Calculated properties

Q: What does r2SCAN+U give for CsCoO2 in Cc?
A: The E_form is -1.29 eV atom⁻¹.

Q: What does r2SCAN+rVV10 give for monoclinic Ni2O(OH)3 in Cm?
A: The E_form is -1.09 eV atom⁻¹.

Q: What does PBE give for BeB2C2 in P63/mmc (no spin)?
A: The E_form is -0.07 eV atom⁻¹.

Task: estimate the r2SCAN result for tetragonal K4RhO5 (potassium rhodium oxide) in I4.
Answer: E_form -1.26 eV atom⁻¹

Q: What does r2SCAN give for rhombohedral KTl2Au3Te3 (potassium thallium gold telluride) in R-3c?
A: The E_form is -0.41 eV atom⁻¹.

Q: What does r2SCAN give for orthorhombic barium orthotitanate in Cmcm?
A: The E_form is -3.27 eV atom⁻¹.
Experiment gives Ba2TiO4 (P21/c) a formation enthalpy of -2243 kJ/mol.

Q: What does rev-vdW-DF2 give for orthorhombic silicon ditelluride in C222?
A: The E_form is 0.02 eV atom⁻¹.

Task: estimate the r2SCAN result for rhombohedral MgMn4Ni4Pt intermetallic in R-3m.
Answer: E_form -0.34 eV atom⁻¹

Q: What does PBE give for tetragonal SrPt2Al4Sn intermetallic in P4mm?
A: The E_form is -0.77 eV atom⁻¹.

Task: estimate the PBE result for rhombohedral V2FeB7 (vanadium iron boride) in R-3m.
Answer: E_form -0.50 eV atom⁻¹

Q: What does r2SCAN give for LaFe4B4 in P42/n?
A: The E_form is -0.25 eV atom⁻¹.

Task: estimate the r2SCAN result for tetragonal GdIrPt intermetallic in P4122.
Answer: E_form -0.98 eV atom⁻¹

Task: estimate the r2SCAN result for orthorhombic RaMnAs2 (radium manganese arsenide) in Pmm2.
Answer: E_form -0.86 eV atom⁻¹

Task: estimate the r2SCAN+rVV10 result for monoclinic CoTeBr in C2/m.
Answer: E_form -0.31 eV atom⁻¹

Q: What does r2SCAN give for WSbO5F in Imma?
A: The E_form is -1.89 eV atom⁻¹.

Q: What does r2SCAN+rVV10 give for trigonal thorium nitride iodide in P-3m1?
A: The E_form is -1.95 eV atom⁻¹.